Simulation summary

Rb(H$_2$SeO$_3$)(HSeO$_3$) (P2$_1$2$_1$2$_1$) was studied in revPBE, where its computed band gap equals 4.1 eV. When Rb(H2SeO3)(HSeO3) (P212121) is measured, the optical gap is 4.84 eV (single crystal, 293 K, optical absorption edge).

orthorhombic CaGeO$_3$ perovskite was studied in GGA-PBE, where its computed band gap equals 2.0 eV.

K2PdSe10 (Pbam) (on the r2SCAN+rVV10 structure) was studied in LC-ωPBE, where its computed band gap equals 6.3 eV.

Rb3Nb2AsSe11 (Cc) was studied in GGA-PBEsol, where its computed band gap equals 1.1 eV.

Ag$_3$VO$_4$ (C2/c) (at the r2SCAN geometry) was studied in HSE06 hybrid DFT, where its computed band gap equals 2.0 eV.

CsCl-type TlI (Pm-3m) was studied in B3LYP, where its computed band gap equals 3.1 eV. Experiment gives TlI (Cmcm) a band gap of 2.79 eV.

Within G0W0 from HSE06, SrBi$_2$Nb$_2$O$_9$ (Cmc2$_1$) (at the r2SCAN geometry) is found to have a computed band gap of 4.2 eV. Measurements on it find a band gap of 3.43 eV (powder, UV-visible absorption edge).

minium (Pb$_3$O$_4$) was studied in HSE06 hybrid DFT, where its computed band gap equals 2.2 eV. Experimentally, it has a band gap of 2.1 eV (diffuse reflectance spectroscopy).

Ba$_3$V$_4$O$_{13}$ (C2/c) was studied in r2SCANh, where its computed band gap equals 4.3 eV.

o-LuFeO$_3$ (after r2SCAN+U structural relaxation) was studied in r2SCAN0, where its computed band gap equals 5.2 eV. Measurements on it find an optical gap of 2.06 eV (orthorhombic perovskite, powder, direct-transition Tauc fit, UV-vis absorbance).

Within DFT-LDA, Na$_2$Ti$_2$As$_2$O (I4/mmm) is found to have a computed band gap of 0.0 eV.

Within HSE06 hybrid DFT, tetragonal CsAuCl$_3$ perovskite (I4/mmm) (lattice parameters and atomic positions from r2SCAN+rVV10) is found to have a computed band gap of 1.0 eV.

rock-salt BaO (Fm$\bar{3}$m) was studied in HSE06+D3, where its computed band gap equals 3.2 eV. Experimentally, it has a band gap of 3.98 eV (NaCl structure, 2 K, direct, at X).

YbAs (Fm$\bar{3}$m) was studied in vdW-DF2, where its computed band gap equals 0.0 eV. In experiments on it, the band gap is 0 eV (a metal, no gap).

Within r2SCAN+rVV10, β-FeSi$_2$ is found to have a computed band gap of 1.0 eV. As measured, FeSi2 (Cmce) has a band gap of 0.86 eV (β, 77 K, indirect, optical measurements).

wolframite NiWO$_4$ was studied in revTPSS, where its computed band gap equals 1.5 eV. When NiWO4 (P2/c) is measured, the band gap is 3.0 eV (monoclinic wolframite, powder, 300 K, optical absorption).

Within r2SCAN0, Sm$_2$Ti$_2$O$_5$S$_2$ (I4/mmm) (at the r2SCAN geometry) (remark: 4f levels left out) is found to have a computed band gap of 2.9 eV. Experimentally, it has a band gap of 2.13 eV.

Within vdW-DF3-opt2, perovskite KMgF3 (Pm-3m) is found to have a computed band gap of 7.2 eV.

Within GGA-PBEsol, K$_3$B$_6$O$_{10}$Br (R3m) is found to have a computed band gap of 5.2 eV.

HoCoO$_3$ (Pnma) was studied in PBE0 (remark: 4f levels left out), where its computed band gap equals 4.0 eV.

laurite (RuS$_2$) was studied in PBE0, where its computed band gap equals 2.7 eV. Experimentally, RuS2 (Pa-3) has a band gap of 1.3 eV (single crystal, optical).

rock-salt MgO (at the r2SCAN geometry) was studied in DD-RSH-CAM, where its computed band gap equals 8.6 eV. In experiments on it, the band gap is 7.7 eV (approximate).

BaNd$_2$ZnO$_5$ (I4/mcm) was studied in HSE06 hybrid DFT (remark: 4f levels left out), where its computed band gap equals 4.5 eV.

Within OFR2, Na$_2$Ga$_2$GeS$_6$ (Fdd2) is found to have a computed band gap of 2.9 eV. As measured, it has a band gap of 3.1 eV (orthorhombic).